Computed values

Within Stillinger-Weber (force field), Hg6S5Se (P-4m2) is found to have a volume of 25.6 Å³/atom.

Within LDA, ordered Ba0.5Sr0.5ZrO3 (Amm2) (remark: doubtful: it includes the strain energy of another functional's geometry) is found to have a formation energy of -3.68 eV/atom.

A sheet of lead sulfide was studied in PBE, where its mean in-plane Young's modulus of the sheet equals 50.56 N/m.

SrCaHfMnO6 (Pmmm) was studied in MACE-MPA-0 (machine-learned potential), where its lowest optical phonon at the zone centre (negative if imaginary) equals -161.7 cm⁻¹.

Within PBEsol, ordered Ga0.5Al0.5As (P3m1) (+4.5% biaxial strain in the (0001) plane) is found to have a strain normal to the (0001) plane of -1.846 %.

Within PBE, Si2CGe (P3m1) is found to have a volume of 16.0 Å³/atom.

ordered Si0.5Ge0.5 (R-3m) (-0.75% biaxial strain in the (0001) plane) was studied in Tersoff (force field), where its volume equals 21.0 Å³/atom.

Within PET-OMAD-S (machine-learned potential), Li6PBi (P-6m2) (-0.75% biaxial strain in the (0001) plane) is found to have a lowest optical phonon at the zone centre (negative if imaginary) of 78.42 cm⁻¹.

Within rev-vdW-DF2, NbSn2S6 (P-3m1) (at 3 GPa) is found to have a lattice constant a of 3.540 Å, a lattice constant c of 16.72 Å, a density of 4.783 g/cm³, a mean distance to the nearest neighbour of 2.535 Å and a mean distance from the Nb site to its 6 nearest neighbours of 2.509 Å.

AgCu2Sn (F-43m) was studied in r2SCAN, where its density of states within about 0.2 eV of the Fermi level equals 0.213 states/eV per atom and its mean Fermi velocity equals 12.72 10⁵ m/s.

Within PBEsol, GaAl2Sb3 (Imm2) is found to have a lattice constant a of 4.355 Å, a lattice constant b of 13.05 Å, a lattice constant c of 6.143 Å, a density of 4.652 g/cm³, a mean distance to the nearest neighbour of 2.656 Å and a shortest distance from Al to its first shell of neighbours of 2.668 Å.

zinc metasilicate (Ibam) (+1.5% uniaxial strain along [100]) was studied in PET-OMat-S (machine-learned potential), where its volume equals 14.4 Å³/atom. Experimentally, unstrained ZnSiO3 (C2/c) has a volume of 11.05 Å³/atom (diffraction).

Within HSE06@PBE, Rb2TaNbO6 (P4/mmm) (+3.6% shear strain between [110] and [001]) is found to have a calculated smallest direct gap of 3.651 eV.

Within PET-OMat-S (machine-learned potential), ordered NiAs0.5Sb0.5 (Cm) (remark: without LO-TO splitting) is found to have a highest zone-center phonon of 265 cm-1.

Within PBEsol, HfTa2WC4 (R3m) is found to have a density of 14.53 g/cm³, a mean distance to the nearest neighbour of 2.215 Å, a lattice constant a of 3.149 Å, a lattice constant c of 30.83 Å and a mean distance from the W site to its 6 nearest neighbours of 2.191 Å.

Na4AuCuP2 (C2/m) was studied in PBE, where its formation energy equals -0.44 eV/atom.

Zn2AsBr (R3m) (+0.75% shear strain between [0001] and [1-100]) was studied in HSE06, where its calculated smallest direct gap equals 0.290 eV.

Sr2TiMnO6 (P4/mmm) (+3% shear strain between [110] and [001]) was studied in LDA (remark: not the ground state), where its calculated band gap equals 0.00 eV.

Within PBE+D3(BJ), ordered Mo0.75W0.25Se2 (Pmm2) (-1.5% biaxial strain in the (010) plane) is found to have a longest distance from Se to its first shell of neighbours of 2.524 Å and a strain normal to the (010) plane of 0.614 %.

A sheet of molybdenum disulfide (+0.8% uniaxial strain in its plane, at right angles to a shortest lattice vector) was studied in PBEsol, where its energy relative to the unstrained cell equals 0.708 meV/atom and its uniaxial stress, positive in tension equals 1.053 N/m.

Within PBE, SnPSe3 (C2/m) (remark: doubtful: the gap is so narrow that the bands may be inverted) is found to have an electron effective mass of 0.21 m_e.

Within PBEsol, FeB (Cmcm) is found to have a density of states within about 0.2 eV of the Fermi level of 0.793 states/eV per atom, a mean Fermi velocity of 2.591 10⁵ m/s, a spin polarisation near the Fermi level of -49.96 %, a largest spin moment on one atom of 1.258 μB, a Drude plasma energy (mean over directions) of 4.740 eV and a resistivity times mean free path, ρλ (mean over directions) of 6.808 10⁻¹⁶ Ω m². Experimentally, FeB (Pnma) has an ordered moment of 1.1 μB (for Fe, 4 K, magnetisation).

ordered Sn0.1Si0.4Ge0.5 (I-4) (+1% uniaxial strain along [001], other dimensions held) was studied in r2SCAN, where its mean distance to the nearest neighbour equals 2.430 Å, its shortest distance from Si to its first shell of neighbours equals 2.406 Å and its longest distance from Si to its first shell of neighbours equals 2.430 Å.

Within PET-OMat-S (machine-learned potential), Nb5Si3 (P63/mcm) is found to have a volume of 16.5 Å³/atom. Measurements on Nb5Si3 (I4/mcm) find a volume of 16.03 Å³/atom (diffraction).